Calculated properties

Within DFT (PBE), Sr₃Cr₂Ge₂ (Pbcm) is found to have a maximum local spin moment of 3.640 Bohr magnetons.
lithium iron silicate (Amm2) was studied in DFT (PBEsol), where its maximum local spin moment equals 3.446 Bohr magnetons.
Within DFT (PBE), Ba2Ni5Ga4 (Cmce) is found to have a maximum local spin moment of 0.000 Bohr magnetons.
LiCaCrF₆ (P3̄1c) (under +2.25% shear between [11̄00] and [0001]) was studied in DFT (PBEsol), where its maximum local spin moment equals 2.351 Bohr magnetons, its strain energy E_s equals 0.879 meV per atom and its σ_shear equals 1.034 GPa.
Bi₂Ti₂V₂O₁₁ (P1) was studied in DFT (r2SCAN), where its maximum local spin moment equals 1.050 Bohr magnetons.
Sc₂Cr₄O₉ (Pbam) was studied in PBE+U, where its maximum local spin moment equals 2.940 Bohr magnetons.
Within DFT (PBEsol), a sheet of GeCrTe₃ is found to have a maximum local spin moment of 2.988 Bohr magnetons.
A sheet of nickel phosphorus trisulfide was studied in HSEsol (remark: not the ground state), where its maximum local spin moment equals 1.435 Bohr magnetons.
Measurements on Co3TeO6 (R3) find an ordered moment of 2.87 μB (for Co, 1.5 K, neutron powder diffraction). Within hybrid DFT (HSE06), tricobalt tellurate (R3) (remark: not the ground state) is found to have a maximum local spin moment of 2.599 Bohr magnetons.
pyrochlore Y₂Mn₂O₇ ((001) biaxial strain, ε = +0.75%) was studied in DFT (PBEsol), where its maximum local spin moment equals 2.783 Bohr magnetons, its strain energy E_s equals 1.299 meV per atom and its avg. in-plane stress (+ = tension) equals 2.825 GPa.
Within DFT (PBEsol), RbCuMnS2 (I-4m2) (-3% biaxial strain in the (001) plane) is found to have a maximum local spin moment of 3.966 Bohr magnetons.
1T-vanadium ditelluride was studied in hybrid DFT (HSE06), where its maximum local spin moment equals 1.810 Bohr magnetons.
Cs2SrV4O12 (P4/mmm) was studied in DFT (r2SCAN), where its maximum local spin moment equals 0.000 Bohr magnetons.
CuH₄CoO₄ (P1̄) was studied in hybrid DFT (HSE06), where its maximum local spin moment equals 2.635 Bohr magnetons.
Within AM05+U, manganese selenide (R3̄m) ((0001) biaxial strain, ε = +0.75%) is found to have a maximum local spin moment of 4.473 Bohr magnetons.
maricite-type sodium manganese phosphate ((100) biaxial strain, ε_∥ = -1.5%, ε_⊥ = 0) was studied in DFT (PBEsol) (remark: not the ground state), where its maximum local spin moment equals 4.050 Bohr magnetons, its strain energy E_s equals 3.488 meV per atom and its avg. in-plane stress (+ = tension) equals -3.279 GPa.
Within PBE+U, Sr2Mn2Ni5F18 (P-1) is found to have a maximum local spin moment of 4.670 Bohr magnetons.
Experimentally, LaFeO3 (Pnma) has an ordered moment of 4.65 μB (for Fe, 43 K, neutron powder diffraction). cubic LaFeO3 (Pm-3m) was studied in DFT (PBEsol) (remark: doubtful), where its maximum local spin moment equals 2.243 Bohr magnetons.
MgVPCl (P4/mmm) ((001) biaxial strain, ε_∥ = -2.25%, ε_⊥ = 0) was studied in LDA (VWN), where its maximum local spin moment equals 2.362 Bohr magnetons.
CsTiCl3 (P63/mmc) (-1% biaxial strain in the (0001) plane) was studied in DFT (PBE) (remark: doubtful: the k-mesh, or the interpolation on it, may be too coarse), where its maximum local spin moment equals 0.895 Bohr magnetons.
Within PBEsol+U, CuZn₅O₆ (Cm) is found to have a maximum local spin moment of 0.553 Bohr magnetons.
RbK₂FeF₅ (P4/mbm) was studied in DFT (r2SCAN), where its maximum local spin moment equals 3.690 Bohr magnetons.
HfVSe₄ (P2/m) ((100) biaxial strain, ε = -0.75%) was studied in DFT (PBEsol), where its maximum local spin moment equals 1.505 Bohr magnetons.
Na₂MnF₄ (I4/mmm) was studied in DFT (PBE), where its maximum local spin moment equals 4.374 Bohr magnetons.